First-principles data

With G0W0 from r2SCAN, we obtain for Ag2ScInF12 (space group P-1) (start: r²SCAN) a minimum direct gap from r²SCAN-based G₀W₀ of 2.90 eV and a direct QP gap minus fundamental QP gap (G_0W_0 from r2SCAN) of 0.06 eV.
Calculations on ScNbRhH2 (space group P4/nmm) with PBEsol with the coupling to phonons yield a linear specific heat coefficient of 9.01 mJ/(mol K²).
Calculations on SnPtS (space group P2_13, No. 198) with G0W0 with spin-orbit coupling yield a computed band-gap energy of 1.13 eV.
Calculations on ThOTe (thorium oxytelluride) (space group P4/nmm, No. 129) with HSE06 yield a computed band-gap energy of 0.81 eV. Measurements on ThOTe (P4/nmm) find an optical gap of 1.45 eV (at an unstated temperature, by optical absorption, on a single crystal).
With r2SCAN, we obtain for Pd2Li3 (space group R-3m, No. 166) a r2SCAN electron-phonon resistivity at 300 K in the lowest-resistivity direction of 2.49 uOhm cm, a ρ_max/ρ_min over crystal directions in r2SCAN of 6.64, a r2SCAN electron-phonon resistivity at 77 K in the Ziman approximation of 0.46 uOhm cm, a phonon-limited (1/ρ)(dρ/dT) at T = 300 K from r2SCAN of 0.391 % per K, a r2SCAN Drude scattering time τ at 300 K of 38.2 fs and a ħω_p (r²SCAN) of 6.07 eV.
Calculations on cubic Pb2ScTaO6 (space group Fm-3m) with r2SCAN+rVV10 yield a D_calc of 9.18 g/cm^3, an E_compound − E_competing phases of 23 meV atom⁻¹ and an E_coh per atom of 6.22 eV/atom.
Calculations on AlBeCo (space group I4mm, No. 107) with r2SCAN (remark: the magnetic order is undecided) yield a net spin moment of 0.11 μ_B/atom.
Calculations on ZrCl4 (zirconium tetrachloride) (space group P2_1/c, No. 14) with r2SCAN+D4 yield a heat of formation of -2.09 eV/atom. Experimentally, ZrCl4 (P2/c) has a formation enthalpy of -980.5 kJ/mol (single crystal, 298 K).